elemental sulfur (space group P3_121) | r²SCAN | C33 120.7 GPa | C44 5.18 GPa | Poisson's ratio (Voigt–Reuss–Hill average) 0.274 [lab value: S (amorphous, glassy): Poisson's ratio 0.379 (273 K)]
NaPb3 (space group Pm-3m) | GGA-PBE | volume per atom 30.2 A^3/atom [lab value: volume 28.93 Å³/atom (diffraction)]
K2BrI (space group P4/mmm) | rSCAN | computed bandgap energy 3.72 eV
CsLiTa2O6 (space group P4/mmm) | SevenNet-0 (machine-learned potential) | E_f -2.49 eV/atom
In2GaN3 (space group I4/mmm), using the Sc2GaN3 cell parameters | PBEsol0 | computed minimum vertical band gap 3.672 eV
rocksalt sodium fluoride (space group Fm-3m), -0.75% (111) biaxial strain | GGA-PBEsol | volume per atom 12.3 A^3/atom [lab value: unstrained NaF (Fm-3m): volume 12.49 Å³/atom (341 K, diffraction)]
NbWS4 (space group P-6m2), [1-100], [11-20] shear strain component = +2.25% | PBE+D3(BJ) | DOS within ~0.2 eV of E_F 0.422 states/eV per atom | strain-induced change in total energy 2.232 meV atom⁻¹ | shear stress σ_s 1.749 GPa
Pb2SnHfO6 (space group P4/mmm), using the Pb2SnTiO6 cell parameters | GGA-PBE | computed minimum vertical band gap 2.607 eV
Ga6N5P (space group Cm) | r²SCAN+D3(BJ) (remark: doubtful: it includes the strain energy of another functional's geometry) | E_f -0.48 eV/atom
L12 AuCu3 (space group Pm-3m) | GGA-PBEsol | min. optical phonon freq. at Γ (imag. as negative) 126.6 1/cm
3R-tungsten(IV) sulfide, -4.5% (0001) biaxial strain | PBE0@PBE | computed bandgap energy 2.19 eV [lab value: unstrained WS2 (3R, R3m): optical gap 2.07 eV]
LuYCo4 (space group F-43m) | GGA-PBE | DOS within ~0.2 eV of E_F 1.107 states/eV per atom | spin polarization near E_F -66.21 % | largest atomic spin magnetic moment 1.118 μ_B
SnGeBi4Te8, 2D sheet | revTPSS | electron affinity 4.28 eV
cubic perovskite potassium lead tribromide (space group Pm-3m) | SevenNet-l3i5 (machine-learned potential) | volume per atom 42.5 A^3/atom
RuCo2Si6 (space group Immm) | GGA-PBEsol | volume per atom 13.2 A^3/atom
BiAsPI (space group P3m1), 2 GPa | PBE+D3 | volume per atom 26.3 A^3/atom